First-principles data

compound, space group, system, observed, theory, remark, result
1T-hafnium diselenide, P-3m1, "biaxially strained by +1% in the (0001) plane, cell otherwise fixed", "unstrained HfSe2 (1T, P-3m1): smallest direct gap = 2.02 eV (reflectivity)", r²SCAN+rVV10, -, calculated E_g (direct) 1.746 eV
β-NiZn, Pm-3m, "ε = -3.6% along [001], all other strain components zero", -, DFT-PBEsol, -, density of states within about 0.2 eV of the Fermi energy 0.512 states/eV per atom; avg. Fermi velocity v_F 5.254 10⁵ m/s; axial stress under uniaxial loading (tensile positive) -6.724 GPa
rhombohedral lithium bismuthate (LiBiO3), R-3c, -, -, mBJ, -, conduction-band effective mass 0.74 m_0
orthorhombic MnCuP, Pnma, in the unit cell of MnNiP, -, DFT-PBEsol, -, density of states within about 0.4 eV of the Fermi energy 0.504 states/eV per atom; spin polarisation near the Fermi level -30.98 %; highest spin magnetic moment among all atomic sites 1.093 μ_B
rhombohedral HfTaO4, R-3m, uniaxial [0001] strain of -1.5%, -, DFT-PBEsol, -, cell volume per atom 10.4 Å³ per atom
trigonal mercury telluride (HgTe), P3_221, -, HgTe (F-43m): bulk modulus = 42.2 GPa (quoted from Landolt-Börnstein), PET-OMat-S (machine-learned potential), -, bulk modulus B_0 12 GPa
hexagonal AlB5N6, P-62m, -, -, r²SCAN+D3(BJ), -, cell volume per atom 9.5 Å³ per atom
4H-zinc sulphide, -, ε_biax = +0.5% in the (0001) plane, "unstrained ZnS (4H, P63mc): band gap = 3.85 eV", DFT-PBE, -, calculated energy gap 2.20 eV
beta-TaNO, -, uniaxial [100] strain of +1.5%, unstrained TaNO (P21/c): volume = 10.66 Å³/atom (diffraction), PET-MAD-S 1.6 (machine-learned potential), -, cell volume per atom 10.8 Å³ per atom
monoclinic GeSi3, P2/m, ε_biax = -0.8% in the (100) plane, -, DFT-r2SCAN, -, energy relative to the unstrained structure 1.898 meV per atom; direction-averaged in-plane stress σ_ip (positive for tension) -1.836 GPa
zirconium diselenide (ZrSe2), -, nanosheet, -, DFT-PBE, -, lowest q = 0 optical phonon frequency ν_opt (minus sign if imaginary) 97.50 cm-1
orthorhombic PVO4, Cmcm, uniaxial [100] strain of -3.6%, unstrained PVO4 (Cmcm): volume = 10.65 Å³/atom (diffraction), DFT-PBE, not the ground state, cell volume per atom 11.0 Å³ per atom
TaSnS3Te, P3m1, -, -, optB88-vdW, -, formation energy per atom -0.49 eV per atom
HfZrNi6, P-6m2, +3% uniaxial strain along [11-20], -, DFT-PBE, -, cell volume per atom 13.2 Å³ per atom
orthorhombic LaPt2GeSi, Pmm2, -, -, PET-OMat-S (machine-learned potential), -, bulk modulus B_0 129 GPa
tetragonal HfZrN2, P4/mmm, -, -, DFT-PBE, -, formation energy per atom -1.76 eV per atom
C40 tantalum disilicide, -, -, -, r²SCAN+SOC, -, density of states within about 0.2 eV of the Fermi energy 0.329 states/eV per atom
Bi3SbSe6, -, "nanosheet, uniaxially strained in-plane by +1%, normal to a shortest lattice vector", -, DFT-PBE, -, conduction band minimum below the vacuum level 4.80 eV
monoclinic InGaAlP3, Cm, "biaxially strained by +1.6% in the (100) plane, cell otherwise fixed", -, rev-vdW-DF2, -, calculated energy gap 1.37 eV
hexagonal Cs4SnPI3, P-6m2, -, -, DFT-PBE, -, lattice constant a 11.03 Å; cell parameter along the c axis 4.998 Å; crystallographic density D_x 3.351 g cm⁻³; average nearest-neighbour interatomic distance 3.495 Å; shortest Cs–X distance (X in the first shell) 3.547 Å; maximum first-shell bond length around cesium 4.339 Å
rhombohedral CoPt2Cu2, R3m, -, -, DFT-PBEsol, -, lattice constant a 2.665 Å; cell parameter along the c axis 31.56 Å; crystallographic density D_x 14.79 g cm⁻³; average nearest-neighbour interatomic distance 2.572 Å; shortest Pt–X distance (X in the first shell) 2.594 Å; maximum first-shell bond length around platinum 2.665 Å
hexagonal WAsBr, P-6m2, -, -, PBE+D3(BJ), -, lattice constant a 3.125 Å; cell parameter along the c axis 13.59 Å; crystallographic density D_x 9.789 g cm⁻³; average nearest-neighbour interatomic distance 2.628 Å
orthorhombic IrSbSe, Pca2_1, -, -, HSEsol, -, calculated E_g (direct) 1.910 eV
trigonal Ga3P2As, P3m1, in the unit cell of In3P2As, -, DFT-PBE, without LO-TO splitting, ω_max(Γ) 270 cm-1
KNbO3, Pm-3m, +2% biaxial strain in the (001) plane, unstrained KNbO3 (P4mm): volume = 12.98 Å³/atom (diffraction), DFT-PBE, -, cell volume per atom 13.5 Å³ per atom
monoclinic Pb4S2SeTe, P2/m, ε_biax = -0.5% in the (001) plane, -, DFT-PBE, doubtful: the gap is so narrow that the bands may be inverted, hole effective mass (harmonic mean over directions) 0.129 m_0
hexagonal molybdenum mononitride (MoN), P6_3mc, external pressure of 8 GPa, -, CHGNet 0.3.0 (machine-learned potential), -, cell volume per atom 11.3 Å³ per atom
TiSi2O6, C2, +1% biaxial strain in the (100) plane, -, DFT-PBE, -, hole effective mass (harmonic mean over directions) 2.801 m_0; energy relative to the unstrained structure 0.473 meV per atom; direction-averaged in-plane stress σ_ip (positive for tension) 0.535 GPa
tetragonal CoPtCu2, P4mm, -, -, MACE-MPA-0 (machine-learned potential), -, formation energy per atom -0.01 eV per atom
ZrGeO4, Cmmm, -, -, DFT (LDA), doubtful: it includes the strain energy of another functional's geometry, formation energy per atom -2.93 eV per atom
monoclinic Mg2GeSnO6, Cc, -, -, AM05, -, calculated energy gap 2.11 eV
rhombohedral InGaPSb, R3m, -, -, DFT-PBEsol, -, lowest q = 0 optical phonon frequency ν_opt (minus sign if imaginary) 46.67 cm-1